* MoBr₃ [Pmmn, #59]: r2SCANh calculated min. direct gap 2.99 eV
* bismuthinite (Bi₂S₃) [Pnma, #62]: PBE0 G (polycrystalline average) 11.8 GPa, isotropic modulus of elasticity E 30.4 GPa, isotropic transverse contraction ratio 0.291, elastic stiffness c11 22.6 GPa, elastic stiffness c12 12.6 GPa, elastic stiffness c13 11.1 GPa [experimental value: Young's modulus = 41.5 GPa]
* scheelite-type BaWO₄ [I4₁/a, #88]: PBE+U (remark: the highest of several in any direction) LO phonon frequency at Γ 867 1/cm
* C15 ZrMo₂: DFT (PBE) incompressibility 189 GPa [experimental value: bulk modulus = 200.4 GPa (longitudinal and transverse sound velocities)]
* Sr₂Bi₂O₅ [Pnma, #62]: B3LYP calculated min. direct gap 3.76 eV
* MnP-type NiSi [Pnma]: DFT (r2SCAN) unit-cell parameter a 5.121 Å, b-axis length 3.334 Å, cell length c 5.573 Å [experimental value: a = 5.18, b = 3.34, c = 5.62 Å (diffraction, on the paper's own axes)]
* Ni3V2O8 [Cmce]: r2SCANh m_spin(Ni) 1.68 Bohr magnetons [experimental value: ordered moment = 2.4 μB (single crystal, for Ni, 0.1 K, single-crystal neutron diffraction)]
* Li₂ZnSnSe₄ [Pc, #7]: optB88-vdW formation enthalpy -0.84 eV/atom
* InF₃ [R-3c, #167]: rev-vdW-DF2 average volume per atom 14.7 Å3/atom [experimental value: volume = 15.19 Å³/atom (diffraction)]
* Na₃VB₆O₁₃ [P2₁2₁2₁, #19]: PBE+U (remark: it relaxed far from the starting structure) formation enthalpy -2.62 eV/atom
* CsIO3 [R3m]: vdW-DF-cx unit-cell parameter a 6.525 Å, cell length c 8.020 Å [experimental value: a = 6.605 Å]
* L12 ScAl₃ [Pm-3m, #221]: r2SCAN+rVV10 cohesive energy (E_c) 4.35 eV/atom
* chalcopyrite LiGaTe₂: DFT (r2SCAN) cohesive energy (E_c) 2.98 eV/atom
* LaNi [Cmcm, #63]: optB88-vdW average volume per atom 22.7 Å3/atom
* OsO₂ [P4₂/mnm, #136]: hybrid DFT (HSE06) average volume per atom 10.7 Å3/atom [experimental value: volume = 10.75 Å³/atom (diffraction)]
* ulexite (NaCaB₅O₆(OH)₆·5H₂O): vdW-DF-cx, Reuss's bound, as under hydrostatic pressure incompressibility 38 GPa